First-principles data

formula	symmetry	system	observed	theory	remark	result
gaseous Zr(OtBu)	-	name: (tert-butoxo)zirconium	-	ωB97X-D3(BJ)	-	Hirshfeld charge on the Zr atom 0.12 e; Hirshfeld charge on the tert-butoxo ligand -0.12 e; Hirshfeld spin population on the Zr atom 1.00; Hirshfeld spin population on the tert-butoxo ligand 0.00
the gas-phase dissociative electron attachment e⁻ + NbO → Nb⁻ + O	-	-	-	ωB97M-V//ωB97X-D3(BJ)	not checked against measurements; an atom's spin-orbit lowering may be too small	thermochemical threshold energy at 0 K 6.67 eV
reaction 2 RuCl4(g) + 17 SiH2Cl2(g) → Ru2Si3(s) + 14 SiHCl3(g) + 10 H2(g)	-	-	-	r2SCAN+rVV10//rev-vdW-DF2	this method missed its lab check, putting depositions too far uphill	electronic reaction energy -14.63 eV; reaction free energy with each gas at 1 bar (200 °C) -16.39 eV; reaction free energy with each gas at 1 bar (300 °C) -16.68 eV; reaction free energy with each gas at 1 bar (400 °C) -17.00 eV
the reaction Ni(tmeda)Cl2* → Ni(CH3N(CH3)CH2CHN(CH3)CH3)Cl2* + H* on Ni-terminated δ-Ni2Si(100) (axes b < a < c)	-	tmeda: tetramethylethylenediamine	-	r2SCAN+rVV10//rev-vdW-DF2	the same calculation in rev-vdW-DF2 missed its lab check; may be bound too weakly, as this method favours another spin	activation barrier from the adsorbed reactant 0.90 eV; energy of the transition state relative to the gas-phase reactant -1.42 eV
CrB-type YSi	Cmcm	axes c < a < b	a = 4.251, b = 10.526, c = 3.826 Å (on the paper's own axes)	PBEsol	-	lattice constant a 4.232 Å; lattice constant b 10.459 Å; lattice constant c 3.807 Å
Zn+Mo co-substituted ZrO2 with the tetragonal P42/nmc structure (cation-site fractions: 3.12% Zn, 3.12% Mo)	-	fully relaxed, single Zr30ZnMoO64 SQS	-	r2SCAN+rVV10	this method missed its lab check	mean static permittivity (at fixed strain) 44.9; lowest principal static permittivity (at fixed strain) 19.4; middle principal static permittivity (at fixed strain) 55.7; highest principal static permittivity (at fixed strain) 59.7
the gas-phase dissociative electron attachment e⁻ + Si(nBu)Cl2 → SiCl2⁻ + nBu	-	-	-	ωB97M-V//ωB97X-D3(BJ)	not checked against measurements	thermochemical threshold energy at 0 K 0.72 eV
SiO2 layer on Si0.75Ge0.25(001) strained to match silicon in-plane	-	Si dangling bond (backed by two Si and one Ge, a centre of the Pb family) near the interface, 0.9 Å into the Si0.75Ge0.25 from interface 1, total charge -1, reaction: Si-H + H in a bond of the channel → bare Si + H2	-	HISS	one path at one site in one model; the bonds that change differ from those named; the products have a lower arrangement; the same calculation in HSE06 missed its lab check	energy of the final state relative to the neutral dangling bond alone, H2 in the gas and an electron at the conduction edge of Si0.75Ge0.25 -0.04 eV
aqueous Si(OH)3-OSi(OH)3 + OH⁻ reaction (Si–O cleavage, SiO2 cluster model)	-	2 additional explicit H₂O, etchant at 1 mol L⁻¹, associative reaction path	-	LC-ωPBE-D3(BJ)/SMD//B3LYP-D4	this method missed its lab check	Gibbs energy barrier at 25 °C (largest rise from the reactants or any minimum reached first) 43.2 kJ/mol; log10 of the Eyring rate per bond in s⁻¹ (25 °C, 1 mol/L of etchant) 5.2
La3Ni3Zn	No. 63	relaxed using the r2SCAN functional, a the shortest axis and c the longest	-	r2SCAN	-	mean Fermi velocity 3.08 ×10⁵ m/s
SiC	P63mc	cleavage on the (10-10) plane, 4H polytype	-	r2SCAN	this method missed its lab check; leaves out plastic flow and lattice trapping	Griffith mode-I fracture toughness (lowest over the crack front's directions) 1.75 MPa m^0.5; Griffith mode-I fracture toughness (highest over the crack front's directions) 1.80 MPa m^0.5
interstitial H atom in a stack of orthorhombic Hf0.5Zr0.5O2 sandwiched between W(001) electrodes	-	N = 7.5×10¹³ cm⁻², 1.4 Å from the electrode's outermost plane at interface 1	-	PBEsol	one site in one model	number of Bader electrons that the electrode gains from the defect -0.35; Bader charge of the H atom -0.55 e
scandium monosilicide	No. 63	Sc vacancy defect (VSc)	-	r2SCAN + dilute-defect thermodynamics	not checked against measurements	effective formation energy at low temperature (stoichiometric crystal) 2.12 eV
aqueous Si-H hydrolysis of the SiGe model cluster SiH2(GeH3)-H by H2O	-	adduct-free direct route in pure H₂O, 3 explicit waters in addition to the reactants	-	ωB97M-V/C-PCM//B3LYP-D4	this method missed its lab check	Gibbs energy barrier at 25 °C (largest rise from the reactants or any minimum reached first) 138.1 kJ/mol; log10 of the Eyring rate per bond in s⁻¹ (25 °C, in pure water) -11.4
InGaZnO4:Zr (R3m) at a doping concentration of 7.7×10²⁰ cm⁻³ (6.25% of In replaced)	-	Ga and Zn on separate crystal planes, periodically arranged neutral dopants, cell fixed to the undoped r2SCAN one, spin-orbit interaction omitted	-	TASK on r2SCAN geometries	the same calculation in HSE06 missed its lab check	optical effective mass along c (undoped host with as many electrons in rigid bands) 0.414 m_e; optical effective mass perpendicular to c (undoped host with as many electrons in rigid bands) 0.396 m_e
O_i defect in an MIM stack, W(110)/a-Al2O3/W(110)	-	N = 8.8×10¹³ cm⁻², 1.5 Å from the electrode's outermost plane at interface 2	-	LAK	one site in one model; not checked against measurements	formation energy at the electrode's Fermi level (against O2 molecules) -4.19 eV
amorphous indium-gallium oxide (2:1 In:Ga)	-	O vacancy (charge +1; the missing O was bonded to 1 In and 2 Ga; nearest metals Ga at 2.0 Å, In at 2.1 Å, Ga at 2.6 Å, Ga at 2.9 Å and In at 3.6 Å)	-	LAK on r2SCAN geometries	not checked against measurements; a learned potential made the glass; the structure isn't a minimum in HSE06; it may ionize in a larger cell; this form is never the stable one in HSE06	standard deviation of the whole ESR pattern from In, Ga and H hyperfine splittings 241.9 mT; standard deviation of the whole ESR pattern from In, Ga and H hyperfine splittings (without the nucleus that adds most) 60.9 mT; participation ratio of the spin (as a share of a cell of about 180 atoms) 0.083
an isolated pair of neutral Br and Sn atoms	-	lowest electronic state found, classical scattering by the repulsive part of the potential, Sn striking Br at rest, by laboratory energy	-	scalar-relativistic r2SCAN	not checked against measurements	nuclear stopping cross section (at 249 eV) 594 eV Å²; nuclear stopping cross section (at 746 eV) 1120 eV Å²; nuclear stopping cross section (at 2486 eV) 2090 eV Å²; nuclear stopping cross section (at 7457 eV) 3270 eV Å²
one Cr atom on suspended single-layer 1T-PtSe2 with a closest-spaced pair of V_Se, one per face	-	-	-	rev-vdW-DF2 on r2SCAN+rVV10 geometries	the same calculation in r2SCAN+rVV10 missed its lab check; a lower state that displaces an atom of the sheet isn't counted	binding energy (at its deepest site, against the free atom, positive if bound) 3.56 eV; energy relative to an adatom on the pristine sheet (at its deepest site) -1.92 eV
bixbyite indium sesquioxide	-	Ca at the In position (CaIn), Wyckoff position 24d, coordinated by 6 O at an average distance of 2.19 Å	-	r2SCAN with HSE06 band edges	a further charge may be stable; this method missed its lab check	only stable charge -1 e
the gas-phase ion-pair formation e⁻ + SiH2(NiPr2) → SiH(NiPr2)⁺ + H⁻ + e⁻	-	-	-	PBE0-D3(BJ)//ωB97X-D3(BJ)	not checked against measurements	thermochemical threshold energy at 0 K 9.15 eV
amorphous HfO2 with 6.7 F per nm²	-	reaction aniline → NHPh* + H* (by N-H scission), 1.19 nm² cell, gas at 10 Pa	-	transition-state theory on rev-vdW-DF2//r2SCAN+rVV10	this method missed its lab check on sticking probabilities; includes a rearrangement of the surface; one patch of a glass that a learned potential made; the product can fall back, so it assumes a further step that takes 1 s; the slab has a lower form; with estimated vibrations	log10 of the net rate per site in s⁻¹, ignoring competing reactions (150 °C) -14.1; log10 of the net rate per site in s⁻¹, ignoring competing reactions (250 °C) -12.9; log10 of the net rate per site in s⁻¹, ignoring competing reactions (350 °C) -13.0; log10 of the net rate per site in s⁻¹, ignoring competing reactions (450 °C) -13.1
gaseous CH3CH(CH3)NC(CH3)NC(CH3)CH3	-	p = 10 Pa, p(N2) = 100 Pa	-	unimolecular rate theory on ωB97M-V//PBE0-D3(BJ)	this method missed its lab check on main-group rates; faster routes may be missing	log10 of an upper bound on the total one-step unimolecular decomposition rate in s⁻¹ (100 °C) -23.9; log10 of an upper bound on the total one-step unimolecular decomposition rate in s⁻¹ (200 °C) -14.5; log10 of an upper bound on the total one-step unimolecular decomposition rate in s⁻¹ (300 °C) -8.3; log10 of an upper bound on the total one-step unimolecular decomposition rate in s⁻¹ (400 °C) -4.0; temperature at which an upper bound on the total one-step unimolecular decomposition rate reaches 0.01 s⁻¹ 460 °C
amorphous phase of InGaZnO4 (270 K/ps quench)	-	O atom (of a hydroxyl; neighbours Ga at 1.85 Å (which has 4 O), Ga at 1.99 Å (5 O); H at 0.982 Å; 0.98 Å from the defect) at interstitial H (charge +1; as a hydroxyl; nearest metals Ga at 2.3 Å, Zn at 2.5 Å, Zn at 2.6 Å, Ga at 2.6 Å and Zn at 2.8 Å)	-	LAK on r2SCAN geometries	such values missed their lab check; a learned potential made the glass; includes a lasting rearrangement of the glass	quadrupole coupling C_Q of ¹⁷O 6.04 MHz; field-gradient asymmetry η 0.65